r2SCAN+SOC gives a neutral Ir vacancy (next to 5 Ir, 2 Nb and 6 Ti) in Ti5NbIr6 (space group Immm) (24-atom cell, from the pure elements) (remark: doubtful: it includes the strain energy of another functional's geometry) a ΔE_f of 3.0 eV.
PBEsol gives CrIr5 (space group Cmmm, orthorhombic) a length of lattice vector a of 3.791 Å, a cell length b of 11.36 Å, a c-axis lattice parameter of 3.798 Å, a ρ of 20.57 g/cc, a mean NN distance of 2.647 Å and a minimum interatomic distance of 2.640 Å.
PBEsol gives an As substitutional on Se (As_Se) (site 1 of 3) in Be2ZnSe3 (space group Cc, monoclinic) (1 in every 18 substituted) (remark: doubtful) a total spin moment per cell of 0.446 Bohr magnetons and a highest spin magnetic moment among all atomic sites of 0.091 Bohr magnetons.
r2SCAN predicts that Ni substituting for Zn (site 1 of 4) in CdZn7O8 (space group Amm2) (1 in 14) has a length of lattice vector a of 6.653 Å, a cell length b of 7.738 Å, a c-axis lattice parameter of 7.947 Å, an average bond length at the dopant site (4 nearest neighbors) of 1.970 Å and a volume change per atom of -0.374 %.
r2SCAN+SOC predicts that the Y2Cu2Ga(100) surface (space group Immm, orthorhombic) (d_slab = 8.2 Å) (remark: doubtful: it includes the strain energy of another functional's geometry) has a γ_surf of 1.3 J m-2.
r2SCAN gives MnPtCu2 (space group I4/mmm) a total magnetic moment per atom of 1.1 Bohr magnetons per atom.
PBEsol gives a neutral Zn interstitial in ZnO (space group Pbca) (32-atom cell, Zn-rich) a ΔE_f of 2.7 eV.
optB88-vdW predicts that La2CuIn7 (space group P4mm, tetragonal) has a DOS near E_F (about ±0.4 eV) of 0.441 states/eV per atom.
LDA predicts that a Sb substitutional on Te (Sb_Te) (next to 4 Hg) in CdHg4Te5 (space group I-4, tetragonal) (1 in every 15 substituted) (remark: doubtful) has a total spin moment per cell of 0.000 Bohr magnetons and a highest spin magnetic moment among all atomic sites of 0.000 Bohr magnetons.
r2SCAN+rVV10 predicts that an As substitutional on O (As_O) in double perovskite Sr2CoNbO6 (space group Fm-3m, cubic) (1 in every 24 substituted) (remark: doubtful: it includes the strain energy of another functional's geometry) has a substitution energy of 8.2 eV.
HSE06 predicts that YLuO3 (space group Pnma) has an optical absorption threshold at 10 per micron of 6.957 eV, a reflectance R at λ = 589 nm of 11.62 %, a refractive index n (λ = 589 nm) of 2.034, an absorption index k at 589 nm of 0.000, a refractive index n (λ = 193 nm) of 2.603 and an absorption index k at 193 nm of 0.017.
BEEF-vdW gives an Al substitutional on Zn (Al_Zn) in VMnRuZn (space group F-43m, cubic) (1 in every 8 substituted) (remark: doubtful) a DOS near E_F (about ±0.4 eV) of 0.726 states/eV per atom, a spin polarization near the Fermi level of -63.10 %, a total spin moment per cell of 14.66 Bohr magnetons and a highest spin magnetic moment among all atomic sites of 2.529 Bohr magnetons.
r2SCAN gives a Sb substitutional on As (Sb_As) (next to 3 Hf and 3 Mn) in MnHfAs2 (space group P-3m1, trigonal) (1 in every 16 substituted) a DOS near E_F (about ±0.4 eV) of 0.330 states/eV per atom, a spin polarization near the Fermi level of 3.46 %, a total spin moment per cell of 33 Bohr magnetons and a highest spin magnetic moment among all atomic sites of 4.166 Bohr magnetons.
r2SCAN gives Ba3SrPt4Te4 (space group C2/m) a bulk modulus K of 63 GPa.
PET-MAD-S 1.6 (machine-learned potential) predicts that Sc2ZrN3 (space group P-3m1, trigonal) has a ΔE_f of -2.2 eV atom⁻¹.
PBEsol predicts that V4In2CN (space group P-3m1, trigonal) has a DOS near E_F (about ±0.2 eV) of 0.704 states/eV per atom, a Voigt–Reuss–Hill shear modulus of 101.2 GPa, a Hill-averaged Young's modulus of 253.3 GPa, an elastic stiffness constant C11 of 298.9 GPa, an elastic stiffness constant C12 of 92.46 GPa and an elastic stiffness constant C13 of 114.2 GPa.
r2SCAN gives a Pt substitutional on Cu (Pt_Cu) in TiCoCu (space group P4/nmm, tetragonal) (1 in every 8 substituted) (remark: doubtful: it includes the strain energy of another functional's geometry) a substitution energy of -2.0 eV.
SOGGA gives NiO (space group R-3m, rhombohedral) a highest spin magnetic moment among all atomic sites of 1.265 Bohr magnetons. As measured, NiO (R-3m) has an ordered moment of 2 μB (rhombohedral, for Ni, neutron diffraction).
PBEsol predicts that a Cl substitutional on F (Cl_F) in MgTl2MnF6 (space group Fm-3m, cubic) (1 in every 18 substituted) has a total spin moment per cell of 15 Bohr magnetons and a highest spin magnetic moment among all atomic sites of 4.366 Bohr magnetons.
PET-OMat-S (machine-learned potential) predicts that a Si substitutional on P (Si_P) in BaAs2P (space group C2/m, monoclinic) (1 in every 8 substituted) has a substitution energy of 0.4 eV.
r2SCAN gives Mg5HfAu6 (space group C2/m, monoclinic) a length of lattice vector a of 14.75 Å, a cell length b of 6.601 Å, a c-axis lattice parameter of 4.669 Å, a ρ of 11.40 g/cc, a mean NN distance of 2.838 Å and an interaxial angle β in the conventional cell of 108.3 deg.
PBEsol gives the La3AuAl3Si2(10-10) surface (space group P-62m, hexagonal) (d_slab = 12.5 Å) an electron work function of 2.4 eV.
LDA predicts that L12 Fe3Ga has a DOS near E_F (about ±0.4 eV) of 0.826 states/eV per atom, a spin polarization near the Fermi level of -17.80 % and a highest spin magnetic moment among all atomic sites of 2.260 Bohr magnetons. In experiments on Fe3Ga (Fm-3m), the ordered moment is 1.7 μB (for Fe).
HSE06 predicts that a Ga substitutional on Co (Ga_Co) in CoCu6Al (space group Pmmm, orthorhombic) (1 in every 4 substituted) has a DOS near E_F (about ±0.4 eV) of 0.241 states/eV per atom, a spin polarization near the Fermi level of -0.70 %, a total spin moment per cell of 2.049 Bohr magnetons and a highest spin magnetic moment among all atomic sites of 2.041 Bohr magnetons.